Calculated properties

Pd2B (No. 194) by DFT-LDA => cell volume per atom 11.9 Å³/atom [experimental value: Pd2B (Pnnm): volume 12.47 Å³/atom (diffraction)]
Ni6AlTe2 (No. 107) by r²SCAN => cell volume per atom 14.3 Å³/atom
NbCu2CoAl2 (No. 51), +1% uniaxial strain parallel to [010] by r²SCAN => cell volume per atom 13.1 Å³/atom
Xe (Fm-3m) by r2SCAN+D4 => cell volume per atom 62.2 Å³/atom
Gd2S3-type Y2O3 (Pnma), -1% uniaxial strain along [010] by PET-OMat-S (machine-learned potential) => cell volume per atom 13.0 Å³/atom [experimental value: unstrained Y2O3 (Ia-3): volume 14.87 Å³/atom (diffraction)]
Pb2SnMgTe4 (No. 12) by GGA-PBEsol => cell volume per atom 31.0 Å³/atom
PbRuO3 (P21/m), at 2 GPa by rVV10 => cell volume per atom 13.4 Å³/atom
C10H10F4N2Pt (No. 12) by HSE06+D3(BJ) => cell volume per atom 9.7 Å³/atom
Sc2InS (No. 166), -3% uniaxial strain parallel to [1-100] by r²SCAN => cell volume per atom 20.6 Å³/atom
Ag2CdSnSTe3 (No. 1) by PET-OMat-S (machine-learned potential) => cell volume per atom 32.2 Å³/atom
ErPt3 (No. 221) by PET-OMat-S (machine-learned potential) => cell volume per atom 17.2 Å³/atom [experimental value: volume 16.63 Å³/atom (diffraction)]
V5Mo2 (No. 139) by HSE03 => cell volume per atom 13.7 Å³/atom